DFT results

Formula  Space group  System  Method  Remark  E_vac − E_CBM [eV]  experiment
Ga1 In4 Sb5(11-20) surface  R3m  7.0 Å slab  PBE+D3(BJ)  -  4.30  -
vacancy-ordered double perovskite Cs2SnCl6(110) surface  Fm-3m  7.3 Å slab  DFT (PBEsol)  -  4.26  -
Bi1 Te2 Tl1(10-10) surface  R-3m  7.9 Å slab  HSE03  doubtful: the step to a band edge, which was taken from another method's bands, may not hold here  4.35  -
Mg1 O2 Zn1(11-20) surface  R-3m  8.9 Å slab  HSE06@PBE  -  3.24  -
zinc-blende CdSe  F-43m  (110) surface, 6.6 Å film  DFT (PBE)  -  4.21  CdSe (P63mc): electron affinity = 4.87 eV (photoemission ionisation energy minus band gap)
Ga2 S1 Se1  P-3m1  2D slab, thickness of 3 layers  HSEsol  doubtful  3.91  -
Ge1 Sb2 Se4  R3m  2D slab, 1 ML  rev-vdW-DF2  doubtful  5.75  -
Se3 Y2  R-3m  2D slab, 1 ML  PBE+D3(BJ)  -  4.65  -
Mg1 Sb1 Se3  R-3  2D slab, 1 ML  HSE06 hybrid DFT  -  4.59  -
alpha-Sn(311) surface  -  H-capped slab of thickness 10.0 Å  PBEsol+D3(BJ)  -  4.39  -
Al1 N2 Sc1  -  (11-20)-oriented slab, ~8 Å slab cut parallel to {110} of the cubic parent structure, with In occupying the outermost Al sites  DFT (PBEsol)  -  3.44  -
SnSSe  P63mc  sheet, 1 layer  LDA+SOC  doubtful  5.67  -
O2 Zr1(100) surface  P4_2/nmc  10.8 Å slab  r2SCAN meta-GGA  doubtful: the cells may differ in a second way, such as a distortion that only some of them made, so their differences needn't come from the stated change  2.06  O2 Zr1 (phase not stated): electron affinity = 2.4 eV
H6 Mg1 Sr2(10-10) surface  P-3m1  9.4 Å slab  PBE0@PBE  -  0.75  -
B2 O3  R-3c  2D slab, thickness of 4 layers  r2SCAN+rVV10  -  2.00  -
Al1 Ga1 In2 Sb4(010) surface  Cm  11.4 Å slab  HSE06 hybrid DFT  -  3.84  -